Computed values

Task: estimate the GGA-PBEsol result for rutile WO2 [P42/mnm].
Answer: elastic constant C33 535.0 GPa, elastic constant C44 153.9 GPa and Poisson's ratio (Hill average) 0.287

Task: estimate the GGA-PBE result for WSiAs [P4/nmm, No. 129].
Answer: elastic constant C33 280.1 GPa, elastic constant C44 94.98 GPa, Poisson's ratio (Hill average) 0.291, longitudinal speed of sound in a polycrystal 5.231 km/s, transverse speed of sound in a polycrystal 2.840 km/s and elastic Debye temperature 377.1 K

In experiments on PbI2 (CdI2 type, P-3m1), the Poisson's ratio is 0.313 (298 K, Hill average of single-crystal elastic constants, Brillouin scattering).
Task: estimate the rVV10 result for 6H-PbI2 [P3m1].
Answer: elastic constant C33 24.02 GPa, elastic constant C44 8.93 GPa and Poisson's ratio (Hill average) 0.307

Q: What does GGA-PBEsol give for SnSi5N8 [R-3m, No. 166]?
A: The elastic constant C33 is 615.2 GPa, the elastic constant C44 is 196.7 GPa, the Poisson's ratio (Hill average) is 0.193, the Vickers hardness (empirical estimate) is 31.91 GPa, the longitudinal speed of sound in a polycrystal is 10.71 km/s and the transverse speed of sound in a polycrystal is 6.609 km/s.

Q: What does GGA-PBEsol give for SiGe [P-6m2, No. 187]?
A: The elastic constant C33 is 189.5 GPa, the elastic constant C44 is 43.81 GPa, the Poisson's ratio (Hill average) is 0.218, the Vickers hardness (empirical estimate) is 8.491 GPa, the longitudinal speed of sound in a polycrystal is 6.300 km/s and the transverse speed of sound in a polycrystal is 3.781 km/s.

Experiment gives ZnSe (F-43m) a Poisson's ratio of 0.28 (polycrystal, CVD), a longitudinal speed of sound of 4.27 km/s (298 K), a transverse speed of sound of 2.46 km/s and a Debye temperature of 273 K.
Task: estimate the DFT-LDA result for wurtzite zinc selenide.
Answer: elastic constant C33 138.6 GPa, elastic constant C44 21.47 GPa, Poisson's ratio (Hill average) 0.357, longitudinal speed of sound in a polycrystal 4.509 km/s, transverse speed of sound in a polycrystal 2.126 km/s and elastic Debye temperature 255.5 K

Task: estimate the GGA-PBE result for SrPbHf2O6 [P4/mmm, No. 123].
Answer: elastic constant C33 324.7 GPa, elastic constant C44 74.53 GPa, Poisson's ratio (Hill average) 0.263, longitudinal speed of sound in a polycrystal 5.722 km/s, transverse speed of sound in a polycrystal 3.247 km/s and elastic Debye temperature 442.1 K

Q: What does DFT-LDA give for Ga4TeSeS2 [P3m1, No. 156]?
A: The elastic constant C33 is 33.17 GPa, the elastic constant C44 is 11.03 GPa and the Poisson's ratio (Hill average) is 0.245.

Q: What does GGA-PBEsol give for LiZnC12 [P6/mmm]?
A: The elastic constant C33 is 13.69 GPa, the elastic constant C44 is 0.89 GPa and the Poisson's ratio (Hill average) is 0.202.

As measured, YAlO3 (perovskite structure, Pnma) has a longitudinal speed of sound of 8.12 km/s (polycrystal) and a transverse speed of sound of 4.57 km/s (polycrystal).
Task: estimate the GGA-PBEsol result for yttrium orthoaluminate (YAlO3) [R32, No. 155].
Answer: elastic constant C33 229.9 GPa, elastic constant C44 75.81 GPa, Poisson's ratio (Hill average) 0.312, longitudinal speed of sound in a polycrystal 7.724 km/s, transverse speed of sound in a polycrystal 4.038 km/s and elastic Debye temperature 599.1 K

Q: What does GGA-PBEsol give for ThSbS [P4/nmm]?
A: The elastic constant C33 is 179.2 GPa, the elastic constant C44 is 42.61 GPa, the Poisson's ratio (Hill average) is 0.276, the longitudinal speed of sound in a polycrystal is 4.244 km/s, the transverse speed of sound in a polycrystal is 2.359 km/s and the elastic Debye temperature is 270.7 K.

Task: estimate the GGA-PBEsol result for barium aluminum tantalate (Ba2AlTaO6) [P4/mmm, No. 123].
Answer: elastic constant C33 248.2 GPa, elastic constant C44 124.0 GPa, Poisson's ratio (Hill average) 0.228, longitudinal speed of sound in a polycrystal 6.564 km/s, transverse speed of sound in a polycrystal 3.896 km/s and elastic Debye temperature 550.5 K

Task: estimate the r2SCAN+D3(BJ) result for Mg2SSe [P-4m2, No. 115].
Answer: elastic constant C33 70.14 GPa, elastic constant C44 28.96 GPa, Poisson's ratio (Hill average) 0.350, longitudinal speed of sound in a polycrystal 5.488 km/s, transverse speed of sound in a polycrystal 2.639 km/s and elastic Debye temperature 306.5 K

Task: estimate the PBE+D3(BJ) result for GeSSe [P3m1, No. 156].
Answer: elastic constant C33 32.86 GPa and elastic constant C44 11.48 GPa

Measurements on TiB2 (P6/mmm) find a C33 of 458.1 GPa (single crystal, 300 K), a C44 of 260 GPa (single crystal, dynamic resonance), a Poisson's ratio of 0.11 (AlB2 type), a longitudinal speed of sound of 11.3 km/s (ceramic, elastic shock wave velocity), a transverse speed of sound of 7300 m/s (ceramic, about 1% porous, ultrasonic) and a Debye temperature of 820 K (calorimetric, low-temperature heat capacity).
Q: What does GGA-PBE give for AlB2-type TiB2 [P6/mmm]?
A: The elastic constant C33 is 453.9 GPa, the elastic constant C44 is 258.4 GPa, the Poisson's ratio (Hill average) is 0.120, the longitudinal speed of sound in a polycrystal is 11.53 km/s, the transverse speed of sound in a polycrystal is 7.579 km/s and the elastic Debye temperature is 1208 K.

Task: estimate the r²SCAN result for Ba2TiZrO6 [P4/mmm, No. 123] (on the lattice of Ba2HfZrO6).
Answer: elastic constant C33 226.7 GPa, elastic constant C44 96.38 GPa, Poisson's ratio (Hill average) 0.211, longitudinal speed of sound in a polycrystal 6.569 km/s, transverse speed of sound in a polycrystal 3.974 km/s and elastic Debye temperature 533.6 K

Q: What does r²SCAN give for In2PAs [P-4m2]?
A: The elastic constant C33 is 91.49 GPa, the elastic constant C44 is 42.59 GPa, the Poisson's ratio (Hill average) is 0.283, the Vickers hardness (empirical estimate) is 4.851 GPa, the longitudinal speed of sound in a polycrystal is 4.544 km/s and the transverse speed of sound in a polycrystal is 2.499 km/s.

Measurements on CdTe (zincblende, F-43m) find a Poisson's ratio of 0.41, a longitudinal speed of sound of 3.4 km/s (300 K) and a transverse speed of sound of 1.7 km/s (300 K).
Task: estimate the GGA-PBE result for hexagonal cadmium telluride (started as Cmc21).
Answer: elastic constant C33 63.50 GPa, elastic constant C44 11.33 GPa, energy relative to the wurtzite structure 0.00 meV/atom, Poisson's ratio (Hill average) 0.333, longitudinal speed of sound in a polycrystal 3.105 km/s and transverse speed of sound in a polycrystal 1.554 km/s

Task: estimate the DFT-LDA result for NaMgSb [P4/nmm, No. 129].
Answer: elastic constant C33 58.85 GPa, elastic constant C44 13.16 GPa, Poisson's ratio (Hill average) 0.270, longitudinal speed of sound in a polycrystal 3.882 km/s, transverse speed of sound in a polycrystal 2.180 km/s and elastic Debye temperature 243.9 K

Task: estimate the GGA-PBE result for CuAu-ordered GaInP2.
Answer: elastic constant C33 104.7 GPa, elastic constant C44 49.97 GPa, Poisson's ratio (Hill average) 0.255, Vickers hardness (empirical estimate) 5.895 GPa, longitudinal speed of sound in a polycrystal 5.225 km/s and transverse speed of sound in a polycrystal 2.997 km/s

Q: What does GGA-PBEsol give for BaK2S2 [P-3m1, No. 164] (on the lattice of BaAg2S2)?
A: The elastic constant C33 is 103.9 GPa, the elastic constant C44 is 25.43 GPa, the Poisson's ratio (Hill average) is 0.469, the longitudinal speed of sound in a polycrystal is 5.226 km/s, the transverse speed of sound in a polycrystal is 1.269 km/s and the elastic Debye temperature is 151.8 K.

Q: What does r²SCAN give for SrAlGeH [P3m1, No. 156]?
A: The elastic constant C33 is 71.55 GPa, the elastic constant C44 is 41.69 GPa, the Poisson's ratio (Hill average) is 0.184, the longitudinal speed of sound in a polycrystal is 5.280 km/s, the transverse speed of sound in a polycrystal is 3.286 km/s and the elastic Debye temperature is 400.6 K.

Q: What does r²SCAN give for GaAlAsSb [P3m1, No. 156] (on the lattice of GaAlPSb)?
A: The elastic constant C33 is 158.7 GPa, the elastic constant C44 is 30.46 GPa, the Poisson's ratio (Hill average) is 0.290, the longitudinal speed of sound in a polycrystal is 5.136 km/s, the transverse speed of sound in a polycrystal is 2.793 km/s and the elastic Debye temperature is 319.7 K.

Task: estimate the GGA-PBEsol result for KMgP [P4/nmm, No. 129].
Answer: elastic constant C33 47.70 GPa, elastic constant C44 15.49 GPa, Poisson's ratio (Hill average) 0.228, longitudinal speed of sound in a polycrystal 5.369 km/s, transverse speed of sound in a polycrystal 3.186 km/s and elastic Debye temperature 362.0 K

Q: What does DFT-LDA give for CdSnGe2O4 [I4mm, No. 107]?
A: The elastic constant C33 is 114.2 GPa, the elastic constant C44 is 29.07 GPa and the Poisson's ratio (Hill average) is 0.352.

Q: What does GGA-PBE give for CdZn3Te4 [P3m1, No. 156]?
A: The elastic constant C33 is 81.16 GPa and the elastic constant C44 is 15.84 GPa.

Q: What does GGA-PBEsol give for GaAl2N2As [P3m1]?
A: The elastic constant C33 is 261.6 GPa and the elastic constant C44 is 23.66 GPa.

As measured, MgO (Fm-3m) has a Poisson's ratio of 0.18 (298 K), a longitudinal speed of sound of 9.57 km/s and a Debye temperature of 946 K (limit as T approaches 0 K). As measured, MgO (rock salt, Fm-3m) has a transverse speed of sound of 6.051 km/s (298 K, Hill average from single-crystal constants, ultrasonic pulse).
Q: What does GGA-PBEsol give for B4 magnesium oxide?
A: The elastic constant C33 is 105.4 GPa, the elastic constant C44 is 61.56 GPa, the Poisson's ratio (Hill average) is 0.339, the longitudinal speed of sound in a polycrystal is 7.723 km/s, the transverse speed of sound in a polycrystal is 3.812 km/s and the elastic Debye temperature is 559.1 K.

Task: estimate the r²SCAN result for Ta4NbN5 [P-6m2, No. 187].
Answer: elastic constant C33 853.1 GPa, elastic constant C44 245.9 GPa, Poisson's ratio (Hill average) 0.211, longitudinal speed of sound in a polycrystal 7.131 km/s, transverse speed of sound in a polycrystal 4.317 km/s and elastic Debye temperature 642.9 K

Task: estimate the GGA-PBEsol result for ThRu2Ge2 [I4/mmm].
Answer: elastic constant C33 260.9 GPa, elastic constant C44 76.66 GPa, Poisson's ratio (Hill average) 0.305, longitudinal speed of sound in a polycrystal 5.001 km/s, transverse speed of sound in a polycrystal 2.651 km/s and elastic Debye temperature 337.6 K

Task: estimate the GGA-PBEsol result for CdZnSe2 [P-4m2, No. 115].
Answer: elastic constant C33 78.18 GPa, elastic constant C44 28.76 GPa, Poisson's ratio (Hill average) 0.342, longitudinal speed of sound in a polycrystal 3.945 km/s, transverse speed of sound in a polycrystal 1.933 km/s and elastic Debye temperature 220.5 K

Task: estimate the GFN1-xTB (tight binding) result for TaW3S8 [P-6m2, No. 187].
Answer: elastic constant C33 85.90 GPa, elastic constant C44 7.45 GPa and Poisson's ratio (Hill average) 0.292